First-principles data

crystal & symmetry & case & functional & atomic volume [Å^3/atom] & observed \\
\hline
In$_2$NP & P-4m2, no. 115 & - & r²SCAN+D3(BJ)-ATM & 20.0 & - \\
hexagonal close-packed Ir & - & +2% (0001) biaxial strain & PET-MAD-S 1.6 (machine-learned potential) & 14.7 & unstrained Ir (Fm-3m): volume = 14.15 Å³/atom (diffraction) \\
BaO$_6$SrTi$_2$ & P4mm, no. 99 & - & r2SCAN & 12.5 & - \\
Cd$_2$STe$_6$Zn$_5$ & R3m, no. 160 & - & Stillinger-Weber (force field) & 28.4 & - \\
Ga$_3$O$_6$Sc & Cm, no. 8 & +1% (001) biaxial strain & PET-OMat-S+D3(BJ) (machine-learned potential) & 11.5 & - \\
ScTe & Fm-3m & - & LDA+SOC & 23.7 & ScTe (P63/mmc): volume = 24.71 Å³/atom (293 K, diffraction) \\
3C-Ag & - & - & PBEsol & 16.6 & volume = 17.06 Å³/atom (diffraction) \\
GaInN$_6$Sc$_4$ & C2/m, no. 12 & -1.5% (001) biaxial strain & PET-OMat-S+D3(BJ) (machine-learned potential) & 11.0 & - \\
CaZrPt2Pb & Cmmm & at 2 GPa & MACE-MPA-0 (machine-learned potential) & 21.4 & - \\
MoSe$_4$Te$_4$W$_3$ & Pmm2, no. 25 & uniaxial [001] strain of +2% & PBE+D3(BJ) & 22.5 & - \\
GeHfN$_8$Si$_4$ & I-4, no. 82 & uniaxial [001] strain of +1% & GFN1-xTB (tight binding) & 11.3 & - \\
Co$_2$GaHo$_6$ & Immm, no. 71 & - & PBE & 23.7 & volume = 23.72 Å³/atom (diffraction) \\
SSeZn$_2$ & P-4m2, no. 115 & - & LAK & 21.9 & - \\
BiGe2SbSe5 & P3m1 & - & rev-vdW-DF2 & 25.6 & - \\
CaO$_3$Zr & Pnma, no. 62 & - & PET-OMat-S (machine-learned potential) & 14.2 & volume = 12.87 Å³/atom (diffraction) \\
PdPtSi & Amm2, no. 38 & - & PBEsol & 14.1 & - \\